Computed values

## tetragonal S2Zr in P42/nmc
PBE+D3(BJ) results
theoretical E_gap: 0.79 eV
expt.: S2Zr (1T octahedral layered, P-3m1): band gap 1.68 eV

## rhombohedral GeO6SnZn2 in R3, (0001)-plane biaxial strain: -2%
GGA-PBE results
average volume per atom: 10.8 Å³ per atom

## rhombohedral C5N8Si in R-3m
GGA-PBEsol results
average volume per atom: 6.7 Å³ per atom

## anhydrite (CaO4S) in Cmcm, -1.6% [100] uniaxial strain
mBJ results
remark: doubtful
hole conductivity effective mass (directional harmonic mean): 4.481 m0

## tetragonal Co2LuP2 in I4/mmm
GGA-PBE results
unit-cell edge length a: 3.836 Å
lattice parameter c: 18.36 Å

## β-NiZn in Pm-3m
MACE-MPA-0 (machine-learned potential) results
average volume per atom: 12.1 Å³ per atom
expt.: volume 12.30 Å³/atom (diffraction)

## CdI2-type Se2Sn
PBE+D3(BJ) results
remark: without LO-TO splitting
highest optical phonon frequency at Γ: 240 cm-1

## rhombohedral AlAsBiGa in R3m, (11-20)-plane biaxial strain: +0.5%
GGA-PBE results
density of states within about 0.2 eV of the Fermi energy: 0.097 states/eV per atom
energy relative to the unstrained structure: 0.366 meV/atom
mean in-plane stress (negative in compression): 0.449 GPa

## anatase-type O2Zr
GGA-PBE results
theoretical E_gap: 3.91 eV
expt.: O2Zr (phase not stated): band gap 5.8 eV (indirect)

## hexagonal F9MnNi2Rb3 in P63/mmc
PBE+U results
average volume per atom: 15.4 Å³ per atom

## rhombohedral CdNa2O6Se2 in R-3m
LDA results
hole conductivity effective mass (directional harmonic mean): 4.356 m0

## PbSnO3 in Pm-3m, on the lattice of PbTiO3
r2SCANh results
theoretical minimum direct band gap: 4.153 eV
expt.: unstrained PbSnO3 (Fd-3m): band gap 2.8 eV (powder, UV-vis diffuse reflectance)

## YGaN2 in P4/mmm, on the lattice of YInN2
LDA (VWN) results
remark: doubtful
density of states within about 0.2 eV of the Fermi energy: 0.186 states/eV per atom

## tetragonal Bi2O2Se in I4/mmm, -0.75% [001] uniaxial strain
GGA-PBEsol results
average volume per atom: 18.7 Å³ per atom
expt.: unstrained Bi2O2Se (I4/mmm): volume 18.49 Å³/atom (diffraction)

## rock-salt CdS in Fm-3m
GGA-PBE results
relative energy vs. the wurtzite polymorph: 136.7 meV/atom

## monoclinic AsNb2P3Ta2 in C2, +1% [100] uniaxial strain
PET-OMat-S (machine-learned potential) results
average volume per atom: 16.5 Å³ per atom

## V3GeSe8, sheet, +4.8% biaxial strain in its plane
GGA-PBE results
work function φ: 5.52 eV

## rhombohedral N5NbTi4 in R-3m, -1.5% [0001] uniaxial strain
LDA results
unit-cell edge length a: 2.986 Å
lattice parameter c: 36.13 Å
mass density: 6.327 g/cm3
mean nearest-neighbour distance: 2.092 Å
d_min(Ti–first shell): 2.077 Å
longest Ti bond length in the first coordination shell: 2.096 Å

## orthorhombic MnNi2Pt in Pmm2
GGA-PBE results
density of states within about 0.2 eV of the Fermi energy: 1.048 states/eV per atom
⟨vF⟩: 2.429 10⁵ m/s
spin polarisation near the Fermi level: -14.53 %
maximum local spin moment: 3.413 Bohr magnetons

## trigonal S4SnTi in P-3m1
optB88-vdW results
formation energy per atom: -0.98 eV/atom

## monoclinic Ge2S5Sb2 in Cm, +0.8% [001] uniaxial strain
PET-OMAD-S (machine-learned potential) results
average volume per atom: 22.6 Å³ per atom

## rock-salt TiN in Fm-3m
r²SCAN results
average volume per atom: 9.5 Å³ per atom
expt.: volume 9.49 Å³/atom (diffraction)

## SSeZr, freestanding sheet, with the lattice vectors of MoSSe
HSEsol results
theoretical E_gap: 0.00 eV

## trigonal C3GePb4 in P3m1
rev-vdW-DF2 results
formation energy per atom: 1.26 eV/atom